First-principles data

P substituting for N in Ni3N (P6322) (16.7% P) was studied in r2SCAN, where its cell parameter a equals 4.667 angstrom, its c-axis lattice parameter equals 4.247 angstrom, its mean distance between the dopant and its 6 nearest neighbours equals 2.061 angstrom and its lattice volume change on a per-atom basis equals 4.343 %.

Within r2SCAN, SrPd$_{2}$Ga (Pmmn) is found to have a cell parameter a of 4.333 angstrom, a unit-cell parameter b of 6.870 angstrom, a c-axis lattice parameter of 5.892 angstrom, a ρ$_{calc}$ of 7.009 g/cc, a mean NN distance of 2.718 angstrom and an average nearest-neighbor distance around Ga (CN = 6) of 2.574 angstrom.

Within r2SCAN, aluminum replacing beryllium in BeSnPAs (Cc) (1 out of 8) is found to have a cell parameter a of 7.852 angstrom, a unit-cell parameter b of 7.883 angstrom, a c-axis lattice parameter of 6.758 angstrom, a mean distance between the dopant and its 4 nearest neighbours of 2.399 angstrom and a lattice volume change on a per-atom basis of 1.855 %.

Platinum replacing copper in chalcostibite copper antimony disulphide (1 out of 8) was studied in r2SCAN, where its cell parameter a equals 6.132 angstrom, its unit-cell parameter b equals 3.784 angstrom, its c-axis lattice parameter equals 14.70 angstrom, its mean distance between the dopant and its 4 nearest neighbours equals 2.483 angstrom and its lattice volume change on a per-atom basis equals 1.491 %.

Within r2SCAN, Fe$_{2}$Ga (P2$_{1}$/m) is found to have a cell parameter a of 3.131 angstrom, a unit-cell parameter b of 4.030 angstrom, a c-axis lattice parameter of 6.143 angstrom, a ρ$_{calc}$ of 8.038 g/cc, a mean NN distance of 2.507 angstrom and an average nearest-neighbor distance around Fe (CN = 10) of 2.564 angstrom.

Gold replacing silver in Ti$_{4}$AgC$_{3}$ (P6$_{3}$/mmc) (Au doping level: 16.7%) was studied in r2SCAN, where its cell parameter a equals 3.071 angstrom, its c-axis lattice parameter equals 23.83 angstrom, its mean distance between the dopant and its 12 nearest neighbours equals 2.991 angstrom and its lattice volume change on a per-atom basis equals -0.311 %.

Within HSE06, S substituting for O (site 2 of 2) in LuGe2TaO8 (I-4) (1 in 16) is found to have a cell parameter a of 4.927 angstrom, a c-axis lattice parameter of 10.76 angstrom, a mean distance between the dopant and the closest atom of 2.198 angstrom and a lattice volume change on a per-atom basis of 4.964 %.

ScTe (scandium monotelluride) (P6$_{3}$/mmc) was studied in r2SCAN, where its cell parameter a equals 4.127 angstrom and its c-axis lattice parameter equals 13.78 angstrom. Experiment gives ScTe (P63/mmc) a = 4.097, c = 13.602 Å (293 K, diffraction).

Carbon replacing boron in Y$_{2}$Ru$_{2}$BSi$_{2}$ (C2/m) (1 out of 4) was studied in r2SCAN, where its cell parameter a equals 10.79 angstrom, its unit-cell parameter b equals 4.120 angstrom, its c-axis lattice parameter equals 6.906 angstrom, its mean distance between the dopant and its 2 nearest neighbours equals 1.876 angstrom and its lattice volume change on a per-atom basis equals -0.688 %.

Within PBEsol, lithium replacing nickel (site 4 of 4) in Fe$_{4}$Pt$_{3}$Ni$_{7}$ (P4/mmm) (Li doping level: 7.14%) is found to have a cell parameter a of 2.605 angstrom, a c-axis lattice parameter of 24.41 angstrom, a mean distance between the dopant and its 12 nearest neighbours of 2.523 angstrom and a lattice volume change on a per-atom basis of 0.279 %.

Within r2SCAN, Mn substituting for Cr (site 2 of 2) in CaCr2Se4 (P2/m) (1 in 8) is found to have a cell parameter a of 6.384 angstrom, a unit-cell parameter b of 3.799 angstrom, a c-axis lattice parameter of 6.970 angstrom, a mean distance between the dopant and its 6 nearest neighbours of 2.594 angstrom and a lattice volume change on a per-atom basis of 0.680 %.

Within r2SCAN, Sc4N2Se3 (C2/m) is found to have a cell parameter a of 12.53 angstrom, a unit-cell parameter b of 3.686 angstrom and a c-axis lattice parameter of 9.542 angstrom.